DFT results

Formula  Symmetry  Case  Theory  Remark  Result  lab value
Al2Ca  P6/mmm  P-3m1 starting geometry  r2SCAN  -  calculated density 2.286 g/cc; average nearest-neighbor distance ⟨dNN⟩ 2.852 angstrom; lattice parameter a 4.601 angstrom; unit-cell edge length c 3.727 angstrom; smallest separation between any aluminum atom and another atom 2.656 angstrom  Al2Ca (Fd-3m): density 2.405 g/cm³ (X-ray density)
BiGa2InO6  R3  -  PBE  -  calculated density 7.473 g/cc; average nearest-neighbor distance ⟨dNN⟩ 2.047 angstrom; lattice parameter a 5.412 angstrom; unit-cell edge length c 14.69 angstrom; average Bi-site bond length (6 nearest neighbors) 2.401 angstrom  -
CdO2Sn  R3m  -  PBE  -  calculated density 6.357 g/cc; average nearest-neighbor distance ⟨dNN⟩ 2.204 angstrom; lattice parameter a 3.887 angstrom; unit-cell edge length c 15.76 angstrom; average Sn-site bond length (4 nearest neighbors) 2.211 angstrom  -
Mg2N2Sr  P-3m1  -  PBE  -  calculated density 3.717 g/cc; average nearest-neighbor distance ⟨dNN⟩ 2.294 angstrom; lattice parameter a 3.639 angstrom; unit-cell edge length c 6.397 angstrom; average N-site bond length (4 nearest neighbors) 2.194 angstrom  a = 3.622, c = 6.359 Å
Nb2S8TaV  Cmmm  -  PBE  -  calculated density 4.678 g/cc; average nearest-neighbor distance ⟨dNN⟩ 2.396 angstrom; lattice parameter a 8.424 angstrom; lattice parameter b 8.439 angstrom; unit-cell edge length c 6.734 angstrom; average S-site bond length (3 nearest neighbors) 2.437 angstrom  -
C2NbV  Imma  -  PBE  -  calculated density 6.822 g/cc; average nearest-neighbor distance ⟨dNN⟩ 2.148 angstrom; lattice parameter a 6.147 angstrom; lattice parameter b 8.686 angstrom; unit-cell edge length c 6.122 angstrom  -
MnAl2O4 spinel  Fd-3m  -1.6% biaxial strain in the (001) plane  r2SCAN  -  calculated density 4.239 g/cc; average nearest-neighbor distance ⟨dNN⟩ 1.918 angstrom; minimum distance from Al to its nearest neighbors 1.905 angstrom; distance from aluminum to the furthest atom in its first coordination sphere 1.935 angstrom; ε⊥ (normal to the (001) plane) 1.911 %  unstrained MnAl2O4 (galaxite, Fd-3m): density 4.03 g/cm³ (given as specific gravity)
C5GeSn6  P3m1  -  rev-vdW-DF2  -  calculated density 6.487 g/cc; average nearest-neighbor distance ⟨dNN⟩ 2.240 angstrom; lattice parameter a 3.648 angstrom; unit-cell edge length c 18.77 angstrom; average Sn-site bond length (first coordination sphere) 2.218 angstrom  -
H8SbTa  Pmmm  -  PBE+D3(BJ)  -  calculated density 5.731 g/cc; average nearest-neighbor distance ⟨dNN⟩ 1.694 angstrom; lattice parameter a 3.007 angstrom; lattice parameter b 4.949 angstrom; unit-cell edge length c 6.052 angstrom; average H-site bond length (first coordination sphere) 1.631 angstrom  -
HfO6SnSr2  I4/m  -  LDA  -  calculated density 7.259 g/cc; average nearest-neighbor distance ⟨dNN⟩ 2.147 angstrom; lattice parameter a 5.645 angstrom; unit-cell edge length c 8.162 angstrom; average Sn-site bond length (6 nearest neighbors) 2.043 angstrom  -
AlLiMg6O8  P4/mmm  -  PBE  -  calculated density 3.437 g/cc; average nearest-neighbor distance ⟨dNN⟩ 2.024 angstrom; lattice parameter a 4.188 angstrom; unit-cell edge length c 8.479 angstrom; average Al-site bond length (6 nearest neighbors) 2.010 angstrom  -
Hg4PbSeTe4  R3m  -  PBEsol  -  calculated density 7.495 g/cc; average nearest-neighbor distance ⟨dNN⟩ 2.800 angstrom; lattice parameter a 4.560 angstrom; unit-cell edge length c 59.02 angstrom; average Hg-site bond length (4 nearest neighbors) 2.789 angstrom  -
AgInSTe  Cc  P1 site ordering, fraction of unlike pairs = 67%  PBE  -  calculated density 5.339 g/cc; average nearest-neighbor distance ⟨dNN⟩ 2.612 angstrom  -
AsBr6Cs2Rb  Fm-3m  (001) in-plane biaxial strain of +1.5%  r2SCAN  -  calculated density 3.642 g/cc; average nearest-neighbor distance ⟨dNN⟩ 3.013 angstrom; minimum distance from Br to its nearest neighbors 2.639 angstrom; distance from bromine to the furthest atom in its first coordination sphere 2.663 angstrom; ε⊥ (normal to the (001) plane) -0.274 %  -
AsGa5Sb4  R3m  -  LDA  -  calculated density 5.667 g/cc; average nearest-neighbor distance ⟨dNN⟩ 2.563 angstrom; lattice parameter a 4.228 angstrom; unit-cell edge length c 51.70 angstrom; average Sb-site bond length (4 nearest neighbors) 2.608 angstrom  -
In2NP  R3m  -  PBE  -  calculated density 5.428 g/cc; average nearest-neighbor distance ⟨dNN⟩ 2.296 angstrom; lattice parameter a 3.878 angstrom; unit-cell edge length c 19.35 angstrom; average In-site bond length (first coordination sphere) 2.287 angstrom  -
CuSnZn2O4  C2/m  -  PBE  -  calculated density 5.876 g/cc; average nearest-neighbor distance ⟨dNN⟩ 1.956 angstrom; lattice parameter a 11.76 angstrom; lattice parameter b 3.299 angstrom; unit-cell edge length c 6.311 angstrom; cell angle beta (conventional cell) 119.5 degrees  -
C3GePb4  P-43m  -  PBE  -  calculated density 8.727 g/cc; average nearest-neighbor distance ⟨dNN⟩ 2.413 angstrom; lattice parameter a 5.629 angstrom; average Pb-site bond length (4 nearest neighbors) 2.442 angstrom  -
AsOTa  P21/c  -  r2SCAN  -  calculated density 9.704 g/cc; average nearest-neighbor distance ⟨dNN⟩ 2.198 angstrom; lattice parameter a 6.011 angstrom; lattice parameter b 5.715 angstrom; unit-cell edge length c 5.490 angstrom; cell angle beta (conventional cell) 99.31 degrees  -
BC8 elemental tin  -  -  PBE  -  calculated density 5.973 g/cc; average nearest-neighbor distance ⟨dNN⟩ 2.878 angstrom; lattice parameter a 8.083 angstrom; average Sn-site bond length (4 nearest neighbors) 2.896 angstrom  Sn (white tin, I41/amd): density 7.29 g/cm³ (288 K)
thallium indium selenide (TlInSe2)  I4/mcm  -  LDA  -  calculated density 7.680 g/cc; average nearest-neighbor distance ⟨dNN⟩ 2.780 angstrom; lattice parameter a 7.842 angstrom; unit-cell edge length c 6.711 angstrom; average In-site bond length (4 nearest neighbors) 2.595 angstrom  density 7.18 g/cm³ (tetragonal, single crystal, 293 K), a = 8.075 Å
Au3Ga3Sn2  Pmm2  -  PBE  -  calculated density 9.165 g/cc; average nearest-neighbor distance ⟨dNN⟩ 2.644 angstrom; lattice parameter b 7.852 angstrom  -
ReS8TaW2  P-6m2  -  PBE+D3(BJ)  -  calculated density 7.758 g/cc; average nearest-neighbor distance ⟨dNN⟩ 2.417 angstrom; lattice parameter a 3.206 angstrom; unit-cell edge length c 23.84 angstrom; average Ta-site bond length (6 nearest neighbors) 2.446 angstrom  -
SnCN2H5Br3  Amm2  -  PBEsol  -  calculated density 3.207 g/cc; average nearest-neighbor distance ⟨dNN⟩ 1.614 angstrom; lattice parameter a 6.109 angstrom; lattice parameter b 8.350 angstrom; unit-cell edge length c 8.193 angstrom; average Br-site bond length (first coordination sphere) 2.912 angstrom  -
Ge3SiTi4  Cm  -  PBEsol  -  calculated density 5.434 g/cc; average nearest-neighbor distance ⟨dNN⟩ 2.563 angstrom; lattice parameter a 12.59 angstrom; lattice parameter b 3.435 angstrom; unit-cell edge length c 6.788 angstrom; cell angle beta (conventional cell) 114.4 degrees  -
Hf3Si4Zr  Cmc21  -  r2SCAN  -  calculated density 8.985 g/cc; average nearest-neighbor distance ⟨dNN⟩ 2.579 angstrom; lattice parameter a 7.554 angstrom; lattice parameter b 10.49 angstrom; unit-cell edge length c 6.895 angstrom; average Hf-site bond length (7 nearest neighbors) 2.753 angstrom  -
ErPbZn  F-43m  (001) in-plane biaxial strain of +3%  PBEsol  not the ground state  calculated density 9.529 g/cc; average nearest-neighbor distance ⟨dNN⟩ 2.921 angstrom; minimum distance from Zn to its nearest neighbors 2.921 angstrom; distance from zinc to the furthest atom in its first coordination sphere 2.921 angstrom; ε⊥ (normal to the (001) plane) -1.695 %  -
zinc-blende indium monoantimonide  -  -  PBE  -  calculated density 5.397 g/cc; average nearest-neighbor distance ⟨dNN⟩ 2.870 angstrom; lattice parameter a 6.628 angstrom; average In-site bond length (4 nearest neighbors) 2.870 angstrom  density 5.789 g/cm³ (single crystal, 293 K), a = 6.48 Å (300 K)
CdSb2Si  P3m1  -  LDA  -  calculated density 5.379 g/cc; average nearest-neighbor distance ⟨dNN⟩ 2.610 angstrom; lattice parameter a 4.343 angstrom; unit-cell edge length c 7.259 angstrom; average Sb-site bond length (4 nearest neighbors) 2.681 angstrom  -
Ag3Li2Na3Se4  Cm  -  PBE  -  calculated density 4.132 g/cc; average nearest-neighbor distance ⟨dNN⟩ 2.681 angstrom; lattice parameter a 15.39 angstrom; lattice parameter b 4.310 angstrom; unit-cell edge length c 9.258 angstrom; cell angle beta (conventional cell) 109.0 degrees  -
RuW7  Im-3m  -  PBEsol  -  calculated density 18.66 g/cc; average nearest-neighbor distance ⟨dNN⟩ 2.717 angstrom; lattice parameter a 6.275 angstrom; average W-site bond length (8 nearest neighbors) 2.717 angstrom  -
KScHf2O6  I-42m  -  r2SCAN  -  calculated density 7.062 g/cc; average nearest-neighbor distance ⟨dNN⟩ 2.150 angstrom; lattice parameter a 5.542 angstrom; unit-cell edge length c 8.223 angstrom; average Sc-site bond length (4 nearest neighbors) 2.145 angstrom  -